MN12-SX predicts that a neutral Sc vacancy (site 2 of 2) in Y3Sc4N7 (space group R-3m) (42-atom cell) (remark: doubtful: the moment doesn't fit the electron count, so bands are partly filled on this k-mesh) has a calculated gap between filled and empty levels of 0.000 eV, a net spin moment of the cell of 2.5 μB and a largest spin moment on one atom of 0.571 μB.
PET-MAD-S 1.6 (machine-learned potential) predicts that Sb_Se (next to 4 Ag and 2 Bi) in BiAg3Se4 (space group #12) (1/16 substitution) has a substitution energy of 0.63 eV.
DFT-PBEsol predicts that the (110) surface of V5Pd (space group C2/m) (11.4 Å film) has a work function of 3.76 eV.
AM05 gives the (111) surface of Pd2P (space group Fm-3m) (13.0 Å film) (remark: doubtful) a density of states within about 0.2 eV of the Fermi level of 0.630 states/eV per atom.
DFT-PBEsol predicts that N substituting for O (4-fold site) in In6WO12 (space group R-3) (4.17% N) has a net spin moment of the cell of 0.999 μB and a largest spin moment on one atom of 0.484 μB.
vdW-DF-cx predicts that neutral V_Ga (site 1 of 4) in Al5Ga5CdO16 (space group #8) (27-site supercell, all Δμ = 0 relative to the elemental phases) (remark: doubtful: it includes the strain energy of another functional's geometry) has a formation energy of 8.79 eV.
r²SCAN+D3(BJ)-ATM gives neutral V_Al (site 1 of 6) in Al6P3As2Sb (space group #8) (36-site supercell, all Δμ = 0 relative to the elemental phases) a formation energy of 3.72 eV.
SG4 gives Al substituting for Ge in Ca2SnGeSe4 (space group P2/m) (1 in 4) (remark: doubtful: it includes the strain energy of another functional's geometry) a substitution energy of 0.19 eV.
DFT-HSE06 gives AgAlO2 (space group P63/mmc) a calculated widest gap near the Fermi level of 2.884 eV and a calculated gap between filled and empty levels of 2.884 eV. Measurements on AgAlO2 (Pna21) find an optical gap of 2.95 eV (at an unstated temperature, on a powder).
DFT-r2SCAN predicts that Ga8PGeAs5Sb (space group P1) (middle pair) has a lattice constant a of 7.988 Å, a lattice constant b of 8.063 Å, a lattice constant c of 13.46 Å and a shortest distance between the two Ge atoms of 5.591 Å.
DFT-PBEsol predicts that Zn3MgCa2Sr2 (space group #69) has a formation energy of -0.12 eV/atom.
DD-PBE0 gives H substituting for O (4-fold site) in HfO2 (space group Pca21) (1 in 16) a calculated widest gap near the Fermi level of 3.833 eV, a calculated gap between filled and empty levels of 1.522 eV, a net spin moment of the cell of 1 μB and a largest spin moment on one atom of 0.192 μB. As measured, undoped HfO2 (phase not stated) has a band gap of 5.65 eV (indirect).
PBEsol+DMFT gives Fe_Ni in NiPt7 (space group #225) (1/4 substitution) a largest lasting moment of a d shell in the paramagnet of 3.073 μB and a largest instantaneous moment of a d shell of 3.179 μB.
DFT (LDA) predicts that a 2D sheet of InAuTe2 (space group #49) (number of layers: 2) has a calculated band gap of 1.47 eV.
DFT-PBEsol gives Pb3S2Se (space group #11) (remark: doubtful: it relaxed to a cell whose proportions differ from the given one's by over 8%) an elastic Debye temperature of 218.9 K.
HISS gives Se_Cl in K4HClBr2 (space group #10) (1/4 substitution) (remark: doubtful: differences from other cells or methods may come from unequal k-meshes, smearings or other settings) a largest spin moment on one atom of 0.811 μB.
DFT-HSE06 predicts that Si_Ga (next to 1 P and 3 Sb) in Al2Ga4P3Sb3 (space group #6) (1/8 substitution) (remark: doubtful) has a substitution energy of 1.40 eV.
DFT-r2SCAN gives the (101) facet of Ag2TeI4 (space group #87) (11.0 Å slab) a calculated band gap of 1.76 eV.
DFT-PBEsol predicts that Fe_Rh (site 1 of 4) in Pt3Rh8 (space group #12) (1/24 substitution) has a substitution energy of -0.33 eV.
DFT-HSE06 gives the (110) facet of Ga2Rh3V (space group #123) (8.0 Å slab) a work function of 4.71 eV.
rVV10 gives Mo3WSe8 (space group Imm2) a volume of 21.3 Å³/atom.
DFT-r2SCAN gives Al4Mo3 (space group #139) a lattice constant a of 3.200 Å, a lattice constant c of 20.75 Å, a density of 6.183 g/cm³, a mean distance to the nearest neighbour of 2.684 Å and a mean distance from Mo to its 14 nearest neighbours of 2.875 Å.
PET-MAD-S 1.6 (machine-learned potential) gives the (010) surface of Ta2W2C3Si (space group C2/m) (4.6 Å film) a surface energy of 2.77 J/m2.
PET-OMAD-S (machine-learned potential) predicts that BiHf2Sc2As (space group #74) has a formation energy of -0.66 eV/atom.